Computed values

With r2SCAN+rVV10, we obtain for C₃₀H₃₀Cl₁₀N₆Pu (P1̄) a cell volume per atom of 11.8 Å^3/atom.
Calculations on Bi2CuInSe5 (Cmc21) with r2SCAN+rVV10 yield a cell volume per atom of 25.3 Å^3/atom.
Measurements on Rb2Pt3USe6 (Fmmm) find a volume of 27.03 Å³/atom (100 K, diffraction). Calculations on Rb2Pt3USe6 (Fmmm) with r2SCAN+rVV10 yield a cell volume per atom of 27.2 Å^3/atom.
Calculations on Pd₂SrSb₂ (P2₁/m) with r²SCAN yield a cell volume per atom of 23.5 Å^3/atom.
Measurements on PdP2O6 (Pmna) find a volume of 13.41 Å³/atom (diffraction). Calculations on PdP₂O₆ (C2/c) with r²SCAN yield a cell volume per atom of 13.6 Å^3/atom.
With r2SCAN+rVV10, we obtain for BeTlRbBr₄ (P2₁/m) a cell volume per atom of 30.9 Å^3/atom.
With r²SCAN, we obtain for strontium zinc oxysulfide (Cmcm) a cell volume per atom of 17.6 Å^3/atom.
Calculations on La₄Si₇ (C222₁) with r²SCAN yield a cell volume per atom of 23.2 Å^3/atom.
With r²SCAN, we obtain for Pb2CdNpO6 (P21/c) a cell volume per atom of 15.2 Å^3/atom.
Calculations on Li2NiH6 (Fm-3m) with r²SCAN yield a cell volume per atom of 7.2 Å^3/atom.
Calculations on VBi₃Tl₃S₈ (R3̄m) with r2SCAN+rVV10 yield a cell volume per atom of 26.5 Å^3/atom.
Experiment gives (NH4)2C4O4 (C2/m) a volume of 9.35 Å³/atom (diffraction). Calculations on ammonium squarate (C2/m) with r2SCAN+rVV10 yield a cell volume per atom of 9.0 Å^3/atom.
With r2SCAN+rVV10, we obtain for CuPb₂Cs₃Cl₉ (P3̄m1) a cell volume per atom of 30.4 Å^3/atom.
Calculations on GaTlCs₂F₆ (Fm3̄m) with r²SCAN yield a cell volume per atom of 19.2 Å^3/atom.
Calculations on AmSr₆O₈ (Fm3̄m) with r²SCAN yield a cell volume per atom of 18.0 Å^3/atom.
Calculations on PdAu (P2/m) with r²SCAN yield a cell volume per atom of 16.2 Å^3/atom.
With r2SCAN+rVV10, we obtain for Ba₃NaO₂ (Cmcm) a cell volume per atom of 42.3 Å^3/atom.
Measurements on VLiRb2O4 (Cmc21) find a volume of 17.05 Å³/atom (diffraction). With r²SCAN, we obtain for VLiRb₂O₄ (Cmc2₁) a cell volume per atom of 16.9 Å^3/atom.
With r2SCAN+rVV10, we obtain for Cd₂K₃Cl₇ (I4/mmm) a cell volume per atom of 28.3 Å^3/atom.
Calculations on Zn₈MgSc₃ (P3m1) with r²SCAN yield a cell volume per atom of 16.4 Å^3/atom.
With r²SCAN, we obtain for Sn₂Mg₂CaBa (P3̄m1) a cell volume per atom of 30.3 Å^3/atom.
Experiment gives C14H16NiO2P2Se4 (P-1) a volume of 12.31 Å³/atom (125 K, diffraction). Calculations on C₁₄H₁₆NiO₂P₂Se₄ (P1̄) with r2SCAN+rVV10 yield a cell volume per atom of 11.7 Å^3/atom.
Calculations on SnTiZr (I4/mmm) with r²SCAN yield a cell volume per atom of 21.1 Å^3/atom.
Calculations on Y₅CaAs₆ (C2/m) with r2SCAN+rVV10 yield a cell volume per atom of 24.7 Å^3/atom.
Calculations on SnRuHf (P6̄2m) with r²SCAN yield a cell volume per atom of 18.4 Å^3/atom.
With r²SCAN, we obtain for PdBiSe (F4̄3m) a cell volume per atom of 23.5 Å^3/atom.
Calculations on Ru₆Zr₂C (Fm3̄m) with r²SCAN yield a cell volume per atom of 14.2 Å^3/atom.
Calculations on GaAu₄Cu₂Sb (R3̄m) with r²SCAN yield a cell volume per atom of 17.2 Å^3/atom.
With r²SCAN, we obtain for Bi₂Pt₇PdP₂ (I4/mmm) a cell volume per atom of 18.8 Å^3/atom.
Calculations on CoLa₄LiO₈ (Cmmm) with r2SCAN+U yield a cell volume per atom of 13.0 Å^3/atom.
With r²SCAN, we obtain for Al₅PtPdCa (Imm2) a cell volume per atom of 18.2 Å^3/atom.
With r²SCAN, we obtain for InAgScY (F4̄3m) a cell volume per atom of 23.4 Å^3/atom.